DFT results

r²SCAN gives orthorhombic Pt2 Ti1 Zn1 (Pmmn, #59) a K0 of 209 GPa.

r²SCAN+rVV10 predicts that rhombohedral Cd2P2Se6 (cadmium phosphorus triselenide) (R-3, #148) has a K0 of 28 GPa.

r²SCAN+rVV10 gives tetragonal Au2 Cs2 Te4 Ti1 (P42/mcm, #132) a K0 of 28 GPa.

r²SCAN predicts that orthorhombic Mn2 N3 Sn1 (Cmc21, #36) has a K0 of 136 GPa.

r²SCAN predicts that hexagonal Al1 La1 Pt2 (P63/mmc, #194) has a K0 of 109 GPa.

r²SCAN predicts that trigonal Li1 N1 O2 Zr2 (P-3m1, #164) has a K0 of 145 GPa.

r²SCAN predicts that tetragonal Cr1 Hf2 Si2 V1 (P-4m2, #115) has a K0 of 137 GPa.

r²SCAN predicts that monoclinic N8 O2 Ti9 (C2/m, #12) has a K0 of 242 GPa.

r²SCAN gives rhombohedral Cd1 O2 Tl2 (R-3m, #166) a K0 of 33 GPa.

r²SCAN gives tetragonal Ni1 Pt2 V1 (I4/mmm, #139) a K0 of 236 GPa.

r²SCAN gives wadeite-type Rb2TiSi3O9 a K0 of 80 GPa.

r²SCAN+rVV10 gives orthorhombic Cs2 Hf11 Ta1 Te8 (Cmmm, #65) a K0 of 46 GPa.

In experiments on CaSe (Fm-3m), the bulk modulus is 51 GPa (equation of state). r²SCAN gives rhombohedral CaSe (calcium monoselenide) (R-3m, #166) a K0 of 52 GPa.

r²SCAN predicts that In2SiB6O12 (R-3) has a K0 of 45 GPa.

r²SCAN+rVV10 gives cubic Ge1 Te16 Zn15 (I-43m, #217) a K0 of 50 GPa.

r²SCAN gives orthorhombic Fe1 Nb11 Si24 (C222, #21) a K0 of 177 GPa.

r²SCAN gives Na2HfNbSi2O8(PO4) (Cc) a K0 of 97 GPa.

r²SCAN+rVV10 gives trigonal Ac1 La1 O3 (P3m1, #156) a K0 of 116 GPa.

r²SCAN+rVV10 gives tetragonal Cs2 Mg1 Te2 (P42/mcm, #132) a K0 of 16 GPa.

r²SCAN gives rhombohedral As2 Pa1 Rb1 (R-3m, #166) a K0 of 42 GPa.

r²SCAN+rVV10 predicts that rhombohedral Bi12 Ca2 Se21 (R-3, #148) has a K0 of 36 GPa.

r²SCAN gives Hf3Pt (Pm-3n) a K0 of 152 GPa.

r²SCAN+U gives AgMg8Ni15O24 (Cm) a K0 of 192 GPa.

r²SCAN+rVV10 predicts that orthorhombic Ba2 Pd1 Si3 (Pmm2, #25) has a K0 of 64 GPa.